Cs3MnF7 (P4/mbm): calculated and measured properties

Lattice constant c. Calculations give 6.314 Å with PBE+U and 6.24 Å with DFT (r2SCAN). Measurements give 6.233 Å (K3SiF7 type).

Lattice constant a. Calculations give 8.574 Å with PBE+U and 8.333 Å with DFT (r2SCAN). Experiment gives 8.369 Å (K3SiF7 type).

Volume. Calculations give 19.68 Å³/atom with DFT (r2SCAN), 21.1 Å³/atom with PBE+U, 19.7 Å³/atom with r²SCAN+U, 19.28 Å³/atom with HSEsol and 20.55 Å³/atom with hybrid DFT (HSE06). Measurements give 19.84 Å³/atom (diffraction).